Simulation summary

Task: estimate the DFT-LDA result for SnSi₅C₆ [No. 157].
Answer: formation energy -0.04 eV/atom

Task: estimate the DFT-LDA result for a neutral N vacancy (site 1 of 3) in NbMo3CN3 [P3m1] (32-atom cell).
Answer: density of states within about 0.4 eV of the Fermi level 0.439 states/eV per atom

Task: estimate the PET-OMat-S (machine-learned potential) result for a Se_{S}⁰ center in WTaS₂Se₂ [No. 187] (24-site supercell, all Δμ = 0 relative to the elemental phases) (remark: doubtful: it includes the strain energy of another functional's geometry).
Answer: formation energy 0.37 eV

Task: estimate the GGA-PBE result for Li₃PSe₂S₂ [No. 42].
Answer: formation energy -0.85 eV/atom

Q: What does GGA-PBE give for the (11-20) surface of HfTiH4 [R-3m] (6.6 Å film)?
A: The work function is 3.10 eV.

Q: What does r2SCAN meta-GGA give for ordered In₀.₄Ga₀.₄Al₀.₂As₀.₆P₀.₄ [No. 8]?
A: The hole mass (harmonic mean over directions) is 0.185 m_e.

Q: What does rSCAN give for ordered Ta₀.₅Nb₁.₅Mo [No. 164] (remark: doubtful: it includes the strain energy of another functional's geometry)?
A: The energy of mixing from TaNb and NbMo in the Pm-3m structure is 10.32 meV/atom.

Task: estimate the rVV10 result for a V_{Sn}⁰ center in ordered Sn₀.₅Ge₀.₅O₂ [No. 164] (supercell of 24 atoms).
Answer: mean outward shift of the defect site's first shell of neighbours -0.008 Å and largest shift of a host atom 0.469 Å

Task: estimate the rVV10 result for a sheet of WSSe [R3m] (2 layers) (remark: doubtful).
Answer: electron affinity 3.43 eV

Task: estimate the GGA-PBE result for h-ScN [No. 194].
Answer: hole mass (harmonic mean over directions) 0.339 m_e

Q: What does GGA-PBE give for the (10-10) surface of RhB [P63/mmc] (5.8 Å film) (remark: doubtful)?
A: The density of states within about 0.2 eV of the Fermi level is 0.219 states/eV per atom.

Experimentally, VO2 (P42/mnm) has a volume of 9.77 Å³/atom (diffraction).
Task: estimate the GGA-PBEsol result for VO₂(R).
Answer: volume 9.7 Å³/atom

Task: estimate the SevenNet-0 (machine-learned potential) result for Fe₃Sn (110) [No. 225] (6.3 Å thick film).
Answer: surface energy 1.34 J/m2

Experimentally, TaC (Fm-3m) has a work function of 3.7 eV (in vacuum, approximate).
Q: What does GGA-PBE give for rock-salt TaC (110) [No. 225] (9.5 Å thick film)?
A: The work function is 3.97 eV.

Q: What does DFT-LDA give for In substituting for Sn in SnSSe [I41md] (1 in 8)?
A: The substitution energy is 0.33 eV.

Q: What does PBE+D3(BJ) give for Ge₂N₂O [No. 36]?
A: The computed band gap is 2.46 eV.

Task: estimate the GGA-PBEsol result for a V_{Ge}⁰ center in tetragonal GeO₂ (24-atom simulation cell, O-rich chemical potentials) (remark: doubtful: it includes the strain energy of another functional's geometry).
Answer: formation energy 6.30 eV

Task: estimate the rev-vdW-DF2 result for wurtzite AlAs (101̄0) (6.9 Å thick film) (remark: doubtful: it includes the strain energy of another functional's geometry).
Answer: surface energy 0.78 J/m2

Experiment gives NbN (Fm-3m) a volume of 10.57 Å³/atom (diffraction).
Task: estimate the GGA-PBEsol result for cubic NbN.
Answer: volume 10.5 Å³/atom

Measurements on C (R-3m) find a volume of 8.74 Å³/atom (diffraction).
Q: What does rev-vdW-DF2 give for 3R graphite (C)?
A: The volume is 8.8 Å³/atom.

Q: What does DFT-LDA give for the (10-10) surface of wurtzite AlN [P63mc] (10.8 Å film) (remark: doubtful: it includes the strain energy of another functional's geometry)?
A: The surface energy is 2.41 J/m2.

In the lab, Si0.5Ge0.5 (alloy, amorphous) shows an optical gap of 1.43 eV (film, hydrogenated a-Si,Ge:H, about 50 at.% Ge, magnetron sputtered, Tauc plot).
Q: What does GGA-PBEsol give for ordered Si₀.₅Ge₀.₅ [No. 44]?
A: The computed widest gap near the Fermi level is 0.252 eV and the computed gap between filled and empty levels is 0.252 eV.

Q: What does vdW-DF give for a 2D sheet of TiSSe [No. 156] (1 monolayer) (remark: doubtful)?
A: The work function is 5.52 eV.

Q: What does GGA-PBE give for a 2D sheet of ordered WTe₁.₅S₀.₅?
A: The energy of mixing from WTe2 and WS2 as such sheets is 12.19 meV/atom.

Task: estimate the DFT-LDA result for a V_{Cu}⁰ center (site 4 of 4) in AuCu₂I₃ [No. 156] (36-site supercell, all Δμ = 0 relative to the elemental phases) (remark: doubtful: it includes the strain energy of another functional's geometry).
Answer: formation energy -0.33 eV

Task: estimate the GGA-PBE result for Ga5P2As2Sb [R3m].
Answer: lattice constant a 4.062 Å, lattice constant c 49.86 Å, density 4.770 g/cm³, mean distance to the nearest neighbour 2.448 Å and shortest distance between two atoms 2.372 Å

Experimentally, GeSe0.5S0.5 (alloy, Pnma) has an ionisation energy of 5.6 eV (XPS).
Task: estimate the DFT-LDA result for a 2D sheet of ordered GeSe₀.₅S₀.₅ [No. 26] (thickness of 2 layers) (remark: doubtful).
Answer: ionization potential 4.82 eV

Task: estimate the GGA-PBE result for a V_{Ge}⁰ center (next to 4 Ge) in ordered Si₀.₃₇₅Ge₀.₆₂₅ [No. 111] (-1% biaxial strain in the (001) plane, 32-atom supercell).
Answer: mean outward shift of the defect site's first shell of neighbours -0.310 Å and largest shift of a host atom 0.382 Å

Task: estimate the PBE+D3(BJ) result for ZnSiN₂ (112̄0) [No. 166] (7.1 Å thick film).
Answer: electron affinity 4.40 eV

Task: estimate the GGA-PBE result for a Ga_{Ge} center (site 1 of 2) in ordered Hf₀.₅Zr₀.₅GeO₄ [No. 82] (on 1 of 4 sublattice sites).
Answer: largest spin moment on one atom 0.097 μB

Task: estimate the PET-OMAD-S (machine-learned potential) result for a neutral H interstitial in beta-Ti3Au [Pm-3n] (32-atom cell, Au-rich).
Answer: formation energy -0.51 eV

Q: What does GGA-PBE give for FeRu₃Zn₂Ge₂ [No. 107]?
A: The density of states within about 0.4 eV of the Fermi level is 0.792 states/eV per atom, the spin polarisation near the Fermi level is -47.35 %, the largest spin moment on one atom is 2.145 μB and the energy of mixing from Ru2ZnGe and Fe2ZnGe in the P4/mmm structure is -9.575 meV/atom.